Compound	Symmetry	System	Functional	Remark	Result	measured
ZrIr	Cmcm	(151) surface	r2SCAN meta-GGA	-	workfunction 3.98 eV	-
Ti₂AuPb₂₇O₃₃	P1	-	r2SCAN+rVV10	-	B0 35 GPa	-
Al₂Sr₂O₅	Ima2	C interstitial	the study of a defect (r2SCAN, against HSE06's band edges)	-	defect formation energy E_f (EF at midgap, most favorable chemical potentials) 4.39 eV; interstitial E_f at EF = Eg/2 (elemental chemical potential) 4.39 eV	-
Zn₂CdTe₃	Cc	-	DD-r2SCANH with spin-orbit coupling	-	calculated band gap Eg 2.00 eV	-
triclinic Al₁₁Mn₄	-	-	r2SCAN meta-GGA	-	formation energy per atom -0.22 eV atom⁻¹	formation enthalpy = -318.1 kJ/mol
anti-ThCr2Si2-type BiLa₂O₂	-	-	r2SCAN+rVV10	-	magnetization M 0.00 μ_B/atom	-
La2Ni4ZnSb3	P-4m2	-	r2SCAN meta-GGA	-	average energy of a set of vacancies 1.22 eV	-
V₇In₂₄SbO₅₆	Fmm2	-	r2SCAN meta-GGA	-	formation energy per atom -1.98 eV atom⁻¹	-
AlGaCu₂S₄(101) surface	I-4	-	r2SCAN meta-GGA	-	surface energy σ 0.57 J/m^2	-
Y₂Si₄CN₆	P2₁/c	-	an estimate of Ce³⁺'s light (r2SCAN+U ΔSCF and a learned potential's force constants)	-	estimated Ce³⁺ Stokes shift 0.32 eV; estimated PL linewidth of each Ce(III) doublet component at T = 300 K 239 meV	-
Zn₄Pt₄La₃	Immm	-	r2SCAN meta-GGA	-	formation energy per atom -0.96 eV atom⁻¹	-
GaAlP₂O₈	P3₂21	-	r2SCAN meta-GGA	-	ρ 3.09 g/cc; decomposition energy (negative if stable) 1 meV atom⁻¹; E_coh per atom 5.56 eV atom⁻¹	-
K₂Sb₄S₇	C2/c	-	r2SCAN meta-GGA	-	shear modulus G 10 GPa; E 25 GPa	-
Cd₃MgTe₄	Amm2	-	HSE06 hybrid DFT	-	calculated band gap Eg 1.90 eV	-
Ta₃₂PbSr₇O₈₈	P312	-	r2SCAN meta-GGA	-	calculated band gap Eg 3.63 eV	-
CdCuAgSiTe₄	I-4	Al dopant on a Si site	a hydrogen-like model (on r2SCAN+rVV10's band mass)	a hydrogen-like estimate	acceptor energy level EA measured from the top of the valence band 0.04 eV; ionization energy of the deepest defect level, measured from the nearer band edge 0.04 eV	-